- Ti3B4 (space group Immm): HSE03 average volume per atom 9.6 Å^3/atom
- Al3PAsSb (space group P3m1), (11-20)-plane biaxial strain: +2.4%: HSE calculated band gap E_g 0.94 eV
- zinc orthosilicate-III (space group Pnma), (010)-plane biaxial strain: -1%: GGA-PBEsol energy relative to the unstrained structure 0.895 meV atom⁻¹, average of the two in-plane principal stresses (tension taken as positive) -1.158 GPa
- full-Heusler VRu2Si: vdW-DF-cx (remark: not the ground state) average volume per atom 12.9 Å^3/atom
- MnFe5 (space group F-43m), at 5 gigapascals: HISS average volume per atom 13.4 Å^3/atom
- La2AsTe (space group R3m): r²SCAN+SOC formation energy -1.84 eV atom⁻¹
- Ge2Pb7C (space group R3m): GGA-PBEsol average DOS within approximately ±0.2 eV of the Fermi level 0.270 states/eV per atom
- LuScTe2BrCl (space group Pmm2), (001)-plane biaxial strain: -3%: HSE06+D3 lowest zone-center optical phonon frequency (negative if imaginary) 41.04 cm^-1
- Ga2Al5P7 (space group R3m): GGA-PBEsol static k value 11.1
- RbHgScF6 (space group P312), -1.2% uniaxial deformation along [11-20]: HSE calculated direct band gap 5.417 eV
- Ag3AuCu2Sn2 (space group Amm2): HISS (remark: doubtful: differences from other cells or methods may come from unequal k-meshes, smearings or other settings) average DOS within approximately ±0.2 eV of the Fermi level 0.177 states/eV per atom
- W3Ta (space group P4/mmm): GGA-PBEsol Debye temperature from elastic wave velocities 349.1 K
- C6N6O3 (space group P63/m), at 1 gigapascals: rVV10 average volume per atom 12.1 Å^3/atom
- SrLaAsS (space group R3m): DFT-LDA hole eff. mass (directional harmonic avg.) 0.535 m_e
- MgZn2S2Se (space group I-4m2): SOGGA lowest zone-center optical phonon frequency (negative if imaginary) 71.37 cm^-1, direction-averaged optical dielectric constant 5.739, static refractive index n(0) averaged over directions 2.396
- HfAu3S4 (space group P-43m): vdW-DF2 lowest zone-center optical phonon frequency (negative if imaginary) -30.54 cm^-1
- V2AlO (space group P63/mmc): HSE (remark: doubtful: it includes the strain energy of another functional's geometry) formation energy -1.11 eV atom⁻¹
- Mg2Al2Te4Se (space group P-3m1), +1% uniaxial deformation along [1-100]: vdW-DF2 (remark: without LO-TO splitting) ω_max(Γ) 367 cm^-1
- tetragonal SnTiO3: GGA-PBEsol shear modulus (VRH average) 38.14 GPa, isotropic Young's modulus in the Voigt–Reuss–Hill (VRH) scheme 97.99 GPa, second-order elastic constant C11 198.1 GPa, second-order elastic constant C12 89.28 GPa, second-order elastic constant C13 60.43 GPa, second-order elastic constant C33 55.23 GPa
- SrGeSb2O8 (space group C2/m): MACE-MPA-0 (machine-learned potential) lowest zone-center optical phonon frequency (negative if imaginary) -60.88 cm^-1
- Hf2MnRh (space group P4/mmm), +0.8% uniaxial deformation along [110]: GGA-PBEsol average volume per atom 16.0 Å^3/atom
- indium orthoniobate (space group I41/a): r²SCAN formation energy -2.44 eV atom⁻¹
- KLiAl2Si2 (space group P4mm): SevenNet-0 (machine-learned potential) average volume per atom 23.5 Å^3/atom
- Na2MgZnSbAs (space group Pmm2): BLYP+D3 average volume per atom 24.0 Å^3/atom
- Hg3Se2S (space group Cm): vdW-DF-C09 average volume per atom 28.2 Å^3/atom
- MgPt2Al (space group P4/mmm), with the lattice vectors of MgAu2Al: BEEF-vdW average DOS within approximately ±0.2 eV of the Fermi level 0.451 states/eV per atom, average band velocity magnitude at E_F 7.266 10⁵ m/s
- VNi2Zn (space group P4/mmm): HSE Debye temperature from elastic wave velocities 476.9 K
- LaTeO3F (space group P-1), +1% uniaxial deformation along [100]: GGA-PBEsol average volume per atom 19.4 Å^3/atom
- Föppl-structure dilithium peroxide, -1.5% uniaxial deformation along [11-20]: PET-OMAD-S+D3(BJ) (machine-learned potential) average lattice thermal conductivity at 300 K 9.044 W m⁻¹ K⁻¹, in-plane (⊥ c) lattice thermal conductivity at 300 K 9.710 W m⁻¹ K⁻¹, lattice thermal conductivity parallel to c (300 K) 7.713 W m⁻¹ K⁻¹, average lattice thermal conductivity of the isotopically pure crystal at 300 K 9.151 W m⁻¹ K⁻¹
- 2H-tungsten(IV) selenide, (0001)-plane biaxial strain: +0.75%: GFN1-xTB (tight binding) (remark: without LO-TO splitting) ω_max(Γ) 308 cm^-1; vs observed: unstrained WSe2 (P63/mmc): highest zone-centre phonon 310 cm⁻¹ (resonant Raman scattering)
- mercury(II) telluride (space group P3221), under +1.2% shear between [11-20] and [0001]: r²SCAN0 calculated direct band gap 2.209 eV; vs observed: unstrained HgTe (F-43m): band gap 0 eV (a semimetal, at an unstated temperature)
- Ga3AlN3As (space group Pm), -1.2% biaxial strain in the (001) plane: r²SCAN unit-cell edge length a 5.410 Å, cell length b 3.312 Å, length of lattice vector c 5.943 Å, theoretical density 5.506 g cm⁻³, mean nearest-neighbor separation 1.994 Å, smallest first-neighbour distance of arsenic 2.276 Å